Simulation summary

According to hybrid DFT (HSE06), the strontium telluride SrTe in P63/mmc, No. 194 (at 1.5 GPa) (remark: without LO-TO splitting) has a maximum zone-center phonon frequency (no LO-TO splitting) of 171 cm-1.
At the r2SCAN+D3(BJ) level, the hafnium tantalum platinum sulfide HfTa2Pt2S10 in C2/m, No. 12 ((100) in-plane biaxial strain of +0.75%) (remark: without LO-TO splitting) shows a maximum zone-center phonon frequency (no LO-TO splitting) of 375 cm-1.
According to DFT (PBEsol), the strontium aluminum oxide SrAl4O7 in C2/c, No. 15 ((001) in-plane biaxial strain of +2%) (remark: without LO-TO splitting) has a maximum zone-center phonon frequency (no LO-TO splitting) of 910 cm-1.
At the DFT (r2SCAN) level, MgCd2HgS4 in Amm2 (remark: without LO-TO splitting) shows a maximum zone-center phonon frequency (no LO-TO splitting) of 324 cm-1.
At the SevenNet-0 (machine-learned potential) level, the Ba-Mg-Au-Sn compound BaMgAu2Sn in I-4m2, No. 119 (remark: without LO-TO splitting) shows a maximum zone-center phonon frequency (no LO-TO splitting) of 175 cm-1.
At the DFT (PBEsol) level, the copper mercury indium telluride CuHg2InTe4 in Cm, No. 8 (remark: without LO-TO splitting) shows a maximum zone-center phonon frequency (no LO-TO splitting) of 170 cm-1.
According to DFT (r2SCAN), the potassium tin sulfide KSnS3 in P-1, No. 2 ((001) in-plane biaxial strain of -1.5%) (remark: without LO-TO splitting) has a maximum zone-center phonon frequency (no LO-TO splitting) of 472 cm-1.
At the DFT (PBEsol) level, the Mn-Co-In compound Mn2CoIn in F-43m, No. 216 ((111) in-plane biaxial strain of -1.5%, no out-of-plane cell relaxation) (remark: not the ground state; without LO-TO splitting) shows a maximum zone-center phonon frequency (no LO-TO splitting) of 269 cm-1.
According to PET-MAD-S 1.6 (machine-learned potential), the barium indium aluminum telluride BaInAlTe4 in P4/nbm, No. 125 (remark: without LO-TO splitting) has a maximum zone-center phonon frequency (no LO-TO splitting) of 321 cm-1.
At the DFT (PBEsol) level, BaZnO2 in P3121 (-3% uniaxial strain along [1-100], other dimensions held) (remark: without LO-TO splitting) shows a maximum zone-center phonon frequency (no LO-TO splitting) of 649 cm-1.
According to HSE12s, LaAuGa6 in P4/mmm (at 5 GPa) (remark: without LO-TO splitting) has a maximum zone-center phonon frequency (no LO-TO splitting) of 279 cm-1.
At the EAM (force field) level, the Ta-Ni compound TaNi5 in P-62m, No. 189 (under uniaxial strain of -1.5% in the [0001] direction) (remark: without LO-TO splitting) shows a maximum zone-center phonon frequency (no LO-TO splitting) of 314 cm-1.
At the DFT (PBEsol) level, ordered Cu5Sn0.5Ge0.5 in C2/m, No. 12 (at 3 GPa) (remark: without LO-TO splitting) shows a maximum zone-center phonon frequency (no LO-TO splitting) of 255 cm-1.
According to DFT (r2SCAN), Cd4SSe2Te in R3m (+2% biaxial strain in the (10-10) plane, other dimensions held) (remark: without LO-TO splitting) has a maximum zone-center phonon frequency (no LO-TO splitting) of 258 cm-1.
According to DFT (PBEsol), ScSbSe in P4/nmm, No. 129 (uniaxially strained by +4.5% along [001], zero transverse strain) (remark: without LO-TO splitting) has a maximum zone-center phonon frequency (no LO-TO splitting) of 259 cm-1.
At the DFT (PBEsol) level, rhombohedral Al4C3 (under +5.4% shear between [0001] and [11-20]) (remark: without LO-TO splitting) shows a maximum zone-center phonon frequency (no LO-TO splitting) of 855 cm-1. Measurements on Al4C3 (R-3m) find a highest zone-centre phonon of 864 cm⁻¹ (the highest of six Raman-active modes, at room temperature, by Raman spectroscopy, on a powder).
According to DFT (PBEsol), the lithium gallium scandium oxide Li2GaScO4 in I-4, No. 82 (at the lattice parameters of Li2GaAlO4) (remark: without LO-TO splitting) has a maximum zone-center phonon frequency (no LO-TO splitting) of 693 cm-1.
At the PET-OMAD-S (machine-learned potential) level, MoW3N4 in Amm2 (remark: without LO-TO splitting) shows a maximum zone-center phonon frequency (no LO-TO splitting) of 533 cm-1.
At the MACE-MPA-0 (machine-learned potential) level, ordered In0.4Al0.6P0.8Sb0.2 in Cm, No. 8 (remark: without LO-TO splitting) shows a maximum zone-center phonon frequency (no LO-TO splitting) of 409 cm-1.
According to DFT (LDA), the Ba-Cu-Al compound BaCu2Al in R-3m, No. 166 (uniaxially strained by +2.25% along [0001], zero transverse strain) (remark: without LO-TO splitting) has a maximum zone-center phonon frequency (no LO-TO splitting) of 336 cm-1.
At the SevenNet-l3i5 (machine-learned potential) level, In3GaPSb3 in Pm (remark: without LO-TO splitting) shows a maximum zone-center phonon frequency (no LO-TO splitting) of 295 cm-1.
At the hybrid DFT (HSE06) level, the cadmium tin sulfide CdSnS2 in P4/mmm, No. 123 (remark: without LO-TO splitting) shows a maximum zone-center phonon frequency (no LO-TO splitting) of 181 cm-1.
At the DFT (PBEsol) level, CdTl4Sb4Te in R3m (on the lattice of CdTl4Sb4Se) (remark: without LO-TO splitting) shows a maximum zone-center phonon frequency (no LO-TO splitting) of 163 cm-1.
According to DFT (r2SCAN), ScInAl2N4 in P-4m2 (+2.4% biaxial strain in the (100) plane) (remark: without LO-TO splitting) has a maximum zone-center phonon frequency (no LO-TO splitting) of 737 cm-1.
At the DFT (PBEsol) level, KAlS3 in Cmc21 (remark: without LO-TO splitting) shows a maximum zone-center phonon frequency (no LO-TO splitting) of 440 cm-1.
At the hybrid DFT (HSE06) level, the Ti-Co-Pt-Al compound TiCoPtAl in I-4m2, No. 119 (remark: without LO-TO splitting) shows a maximum zone-center phonon frequency (no LO-TO splitting) of 363 cm-1.
According to PET-MAD-S 1.6 (machine-learned potential), Heusler TaNi2Al ((001) in-plane biaxial strain of -0.5%) (remark: without LO-TO splitting) has a maximum zone-center phonon frequency (no LO-TO splitting) of 295 cm-1.
According to hybrid DFT (HSE06), the lanthanum gallium selenide LaGaSe2 in Pmn21, No. 31 (remark: without LO-TO splitting) has a maximum zone-center phonon frequency (no LO-TO splitting) of 236 cm-1.
At the DFT (PBEsol) level, ordered Mg0.75Cd0.25S0.25Se0.25Te0.5 in Cm, No. 8 (remark: without LO-TO splitting) shows a maximum zone-center phonon frequency (no LO-TO splitting) of 308 cm-1.
At the PET-OMAD-S (machine-learned potential) level, ordered Zr0.5Ti0.5PdSi2 in P4mm, No. 99 (remark: without LO-TO splitting) shows a maximum zone-center phonon frequency (no LO-TO splitting) of 330 cm-1.
At the DFT (PBEsol) level, ordered InP0.25As0.5Sb0.25 in Pmm2, No. 25 (remark: without LO-TO splitting) shows a maximum zone-center phonon frequency (no LO-TO splitting) of 302 cm-1.
According to PET-OMat-S (machine-learned potential), the Zr-Pd-Li compound Zr4PdLi in P4/mmm, No. 123 (remark: without LO-TO splitting) has a maximum zone-center phonon frequency (no LO-TO splitting) of 351 cm-1.